r²SCAN gives monoclinic ordered Sn0.1875Ge0.4375Si0.375 [Cm] a density of electronic states g(E) within roughly 0.4 eV on either side of the Fermi level of 0.046 states/eV per atom.
PBEsol gives a neutral Hf-on-Sn antisite in a sheet of Hf2SnSe6 (36-atom cell) a theoretical HOMO-LUMO energy gap ΔE_HL of 0.143 eV and a theoretical widest band gap in the vicinity of the Fermi level of 0.253 eV.
PET-OMat-S (machine-learned potential) gives tetragonal MgCo3Al2 [P4/mmm] a bulk modulus B of 139 GPa.
r²SCAN predicts that a P_Se center in tetragonal magnesium selenide [P42/mnm] (1 in 16) has a substitution energy E_sub of 3.00 eV.
optB88-vdW+U predicts that a neutral Cu_i center in triclinic AgSe2O5 [P-1] (32-atom cell) (remark: doubtful: a label or description may not fit the structure that was computed) has a total magnetic moment per cell of 0.993 Bohr magnetons and a largest atomic spin magnetic moment of 0.691 Bohr magnetons.
rVV10 gives a 2D sheet of trigonal arsenic [P-3m1] (4 layers) a cleavage energy E_cl of 0.43 J/m2.
PET-OMat-S (machine-learned potential) gives a (110) slab of tetragonal PtIn5 [I4/mcm] (10.5 Å film) a surface energy per unit area of 0.41 J/m2.
TM gives a neutral V_Hf center (site 1 of 2) in rhombohedral HfAs [R3m] (28-atom cell, Hf-rich) (remark: doubtful: it includes the strain energy of another functional's geometry) a defect formation energy of 2.77 eV.
r²SCAN gives monoclinic NaHf2ZrO6 [Cm] a cell volume per atom of 12.6 Å^3/atom.
LDA gives the (10-10) surface of YSc2Pd4In [R-3m] (5.4 Å film) a density of electronic states g(E) within roughly 0.2 eV on either side of the Fermi level of 0.688 states/eV per atom.
vdW-DF3-opt1 gives a (010) slab of monoclinic La2ZnSi [P21/m] (8.2 Å film) a density of electronic states g(E) within roughly 0.2 eV on either side of the Fermi level of 1.042 states/eV per atom.
r²SCAN predicts that davemaoite (calcium metasilicate) [Pm-3m] has a bulk modulus B of 244 GPa. Experiment gives CaSiO3 (Pm-3m) a bulk modulus of 236 GPa (cubic perovskite, 300 K, isothermal, third-order Birch-Murnaghan fit, P-V equation of state).
rev-vdW-DF2 gives orthorhombic La2Pt2Si3Ge [Amm2] (remark: doubtful: it includes the strain energy of another functional's geometry) an E_mix (ref. LaPtGe2 and LaPtSi2, both Cmcm) of -19.81 meV/atom.
PBEsol predicts that a 2D sheet of orthorhombic ZrSnS2Se2 [Pmn21] (3 layers) (remark: doubtful) has an ionization energy of 6.19 eV.
PBEsol gives I substituting for S (site 3 of 3) in hexagonal Ga2S3 [P61] (1 in 18) a substitution energy E_sub of 1.43 eV.
r²SCAN predicts that wurtzite-stannite Ag2HgSnS4 has a cell volume per atom of 24.7 Å^3/atom.
PBEsol predicts that a (11-20) slab of rhombohedral Sc2In2S [R-3m] (5.2 Å film) has a density of electronic states g(E) within roughly 0.2 eV on either side of the Fermi level of 0.985 states/eV per atom.
PET-OMat-S (machine-learned potential) predicts that TaNbW2Mo4 [P2/m] has a Voigt–Reuss–Hill shear modulus of 97.46 GPa, a polycrystalline Young's modulus (Hill) of 258.3 GPa, a highest Gamma-point phonon wavenumber of the calculated cell of 256.4 cm^-1, an E_mix (ref. TaNb3Mo4 and TaW3Mo4, both P2/m) of -13.74 meV/atom, a Hill-averaged Poisson ratio of 0.325 and a polycrystalline longitudinal elastic wave velocity v_l of 5.387 km/s.
HSE06 gives a neutral V_As center (site 2 of 7) in triclinic In4Ga3As7 [P1] (28-atom cell, from the pure elements) (remark: doubtful: it includes the strain energy of another functional's geometry) a defect formation energy of 3.26 eV.
OFR2 gives a Pt_Ir center in tetragonal Ir4InSe8 [I-4m2] (1 in 8) a density of electronic states g(E) within roughly 0.4 eV on either side of the Fermi level of 0.445 states/eV per atom.
PBEsol gives a (311) slab of L12 MnPt3 (4.7 Å film) an avg. NN distance r_NN of 2.540 Å, a film thickness t from the outermost nuclear positions of 3.318 Å and a shortest interatomic distance d_min of 2.477 Å.
HSE06 gives a (010) slab of monoclinic Ga4AlP3Sb2 [Cm] (8.1 Å film) a theoretical smallest valence-to-conduction band gap at the same k-point of 1.778 eV.
PBEsol predicts that a (100) slab of tetragonal ordered In0.8Ga0.2P [I-4] (9.1 Å film) has a surface energy per unit area of 0.95 J/m2.
r2SCAN+rVV10 predicts that a (101) slab of tetragonal IrIn2 [I4/mcm] (8.5 Å film) has a density of electronic states g(E) within roughly 0.2 eV on either side of the Fermi level of 0.581 states/eV per atom.
HISS+SOC predicts that a (100) slab of monoclinic Ba2Cu2Cd2S5 [C2/m] (13.2 Å film) has a theoretical energy band gap of 2.66 eV. As measured, bulk Ba2Cu2Cd2S5 (C2/m) has a band gap of 2.21 eV (UV-vis diffuse reflectance).
r2SCAN+rVV10 predicts that Fe substituting for Sc in CrB-type ScSi [Cmcm] (1 in 14) has a density of electronic states g(E) within roughly 0.4 eV on either side of the Fermi level of 0.482 states/eV per atom, a DOS spin polarization near E_F of -3.46 %, a total magnetic moment per cell of 3.084 Bohr magnetons and a largest atomic spin magnetic moment of 3.032 Bohr magnetons.
HSE06 predicts that the (010) surface of Ti3Cu2Al4 [C2/m] (8.5 Å film) has a workfunction of 4.52 eV.
HSE06 gives the (100) surface of MnAg3S4 [I-42m] (11.2 Å film) a magnetic moment per atom of 0.25 μ_B/atom.
PET-OMat-S (machine-learned potential) predicts that Ge substituting for P (site 3 of 4) in In4Al3P4As3 [Cm] (1 in 12) has a substitution energy E_sub of 1.60 eV.
r²SCAN gives monoclinic Ga6In2As7Sb [Cm] a hole effective mass (harmonic mean over directions) of 0.090 m_e.
r²SCAN predicts that monoclinic Al5N2PSbAs [Cm] has a theoretical energy band gap of 0.00 eV.
PBEsol gives a (100) slab of tetragonal W4Cr5 [I4/mmm] (8.9 Å film) a workfunction of 4.21 eV.